Computed values

compound	space group	case	functional	remark	result	measured
SnGeSSe	Pmn21, No. 31	-	r²SCAN+rVV10	-	computed band gap 0.9 eV	-
Cs2LiBiBr6	Fm-3m	+0.5% uniaxial strain along [111]	PBEsol	doubtful	mean electron mass 0.48 electron masses	-
ZrPtSi	P4222, No. 93	-0.5% [100] uniaxial strain	PBEsol	-	lattice constant c 6.041 Å; density 9.171 g/cm³; mean distance to the nearest neighbour 2.612 Å; shortest distance from Zr to its first shell of neighbours 2.644 Å; longest distance from Zr to its first shell of neighbours 3.080 Å; mean transverse strain 0.210 %	-
In2PAs	P-4m2	at 4 GPa	GFN1-xTB (tight binding)	-	volume 26 Å³ per atom	-
PbZnSSe	P3m1	-	LDA	-	hole mass (harmonic mean over directions) 0.637 m_e	-
AlBN2	P3m1, No. 156	-	r2SCAN	-	computed smallest direct gap 2.151 eV	-
GaBNSb	P-6m2	-	PBE+D3(BJ)	-	volume 18 Å³ per atom	-
Tl2MnC2O6	R-3, No. 148	-	PBE+U	-	volume 17 Å³ per atom	-
Cd5ZnP2BiAs	Amm2, No. 38	-	PBEsol	-	volume 25 Å³ per atom	-
LiCdC12	P6/mmm	-	PET-OMAD-S (machine-learned potential)	without LO-TO splitting	top optical phonon 1479 cm⁻¹	-
hexagonal ZnS	-	(11-20) biaxial strain, ε = -2.4%	PET-OMat-S (machine-learned potential)	-	energy relative to the unstrained cell 9.727 meV/atom; mean in-plane stress, positive in tension -3.129 GPa	-
Pt2PdRuGe2Si2	Pm, No. 6	-	AM05	-	density of states within about 0.2 eV of the Fermi level 0.306 states/eV per atom	-
PbAl2HfO6	P4/mmm, No. 123	-	WC	-	mean electron mass 0.48 electron masses	-
ZrRuBi	P-62m, No. 189	pressure: 2 GPa	PBEsol	-	lattice constant a 6.883 Å; lattice constant c 4.263 Å; density 11.43 g/cm³; mean distance to the nearest neighbour 2.771 Å	-
AuCu6	R-3m, No. 166	-1.5% uniaxial deformation along [0001], cell otherwise fixed	PBEsol	-	density of states within about 0.2 eV of the Fermi level 0.300 states/eV per atom; energy relative to the unstrained cell 2.881 meV/atom	-
RuTi	Pm-3m, No. 221	-	LDA	-	bulk modulus 248 GPa	-
MnCo4Ni3	P-4m2, No. 115	(100) biaxial strain, ε = -3%	PBEsol	-	density of states within about 0.2 eV of the Fermi level 0.988 states/eV per atom; spin polarisation near the Fermi level -17.90 %; largest spin moment on one atom 2.859 μB; energy relative to the unstrained cell 18.41 meV/atom; mean in-plane stress, positive in tension -9.943 GPa	-
GeGaSbTe4	-	free-standing 2D crystal, under an in-plane biaxial strain of +2.4%	PBEsol	doubtful	electron affinity 4.4 eV	-
LaFeS3	Pm-3m, No. 221	-	SevenNet-l3i5 (machine-learned potential)	-	lowest optical phonon at the zone centre (negative if imaginary) -130.5 cm⁻¹	-
ordered Sb2Se1.5Te1.5	-	free-standing 2D crystal	r2SCAN	-	energy of formation -0.2 eV per atom	-
Ti2Ru4PtAl3	R3m, No. 160	+3% [0001] uniaxial strain	PBE	-	volume 14 Å³ per atom	-
ordered NiGe0.5Si0.5	Pmn21, No. 31	-	PBE	-	density of states within about 0.2 eV of the Fermi level 0.261 states/eV per atom	-
cubic HfO2	Fm-3m	at 3 GPa	LDA	-	hole mass (harmonic mean over directions) 0.711 m_e	-
ScAlN2	R-3m	-	GW (G0W0@PBE)	-	computed smallest direct gap 3.878 eV	-
TiSnSe4	P2/m	-	LDA	-	density of states within about 0.2 eV of the Fermi level 0.314 states/eV per atom	-
hcp Ru	P63/mmc, No. 194	(0001) biaxial strain, ε = +1%	PBE	-	volume 14 Å³ per atom	unstrained Ru (P63/mmc): volume = 13.57 Å³/atom (diffraction)
antifluorite Mg2C	-	-3.6% [001] uniaxial strain	r²SCAN+D4	-	hole mass (harmonic mean over directions) 0.431 m_e; energy relative to the unstrained cell 17.25 meV/atom; uniaxial stress, positive in tension -11.93 GPa	-
La2LuScO6	P-6m2	-	PBEsol	-	density 6.440 g/cm³; mean distance to the nearest neighbour 2.166 Å; lattice constant a 3.765 Å; lattice constant c 12.47 Å; mean distance from the La site to its 6 nearest neighbours 2.406 Å	-
cubic BaZrO3	Pm-3m	started as R3m	PBEsol	-	shear modulus (Hill average) 98.95 GPa; Young's modulus (Hill average) 246.8 GPa; elastic constant C11 322.2 GPa; elastic constant C12 83.16 GPa; elastic constant C44 87.19 GPa	shear modulus = 103 GPa, Young's modulus = 243 GPa
W4S5Te3	Pm	-	PBE+D3(BJ)	doubtful: the gap is so narrow that the bands may be inverted	hole mass (harmonic mean over directions) 1.298 m_e	-
ordered Ge0.125Si0.875	P-4m2, No. 115	-	GFN1-xTB (tight binding)	-	elastic Debye temperature 496.9 K	-
HfNbGe2O8	P-4m2	-	LDA	-	density of states within about 0.4 eV of the Fermi level 0.174 states/eV per atom	-